Calculated properties

Formula, Space group, System, Theory, Volume [Å³ per atom], experimental value
Sc, R-3m, +1% biaxial strain in the (0001) plane, PET-MAD-S 1.6 (machine-learned potential), 25.7, unstrained Sc (P63/mmc): volume 25.00 Å³/atom (diffraction)